[SCAN] Fe₂PbOS₂ (No. 59), constrained to the BaFe₂OS₂ lattice: magnetic moment = 1.33 μB/atom
[r2SCAN] sodium octafluoroprotactinate(V) (Na₃PaF₈) (No. 139), under uniaxial strain of +2.4% in the [001] direction: atomic volume = 13.5 Å³ per atom [measured: unstrained Na3PaF8 (I4/mmm): volume = 13.38 Å³/atom (100 K, diffraction)]
[vdW-DF] Ir2Pt2GeSi3 (Pm), +2% uniaxial strain along [100]: average DOS within approximately ±0.2 eV of the Fermi level = 0.181 states/eV per atom
[PBEsol] HgCdSTe (No. 156): a = 4.373 angstrom, c-axis length = 7.171 angstrom, ρ = 6.609 g/cm^3, average nearest-neighbor distance = 2.605 angstrom, shortest S–X distance (X in the first shell) = 2.516 angstrom, maximum first-shell bond length around sulfur = 2.628 angstrom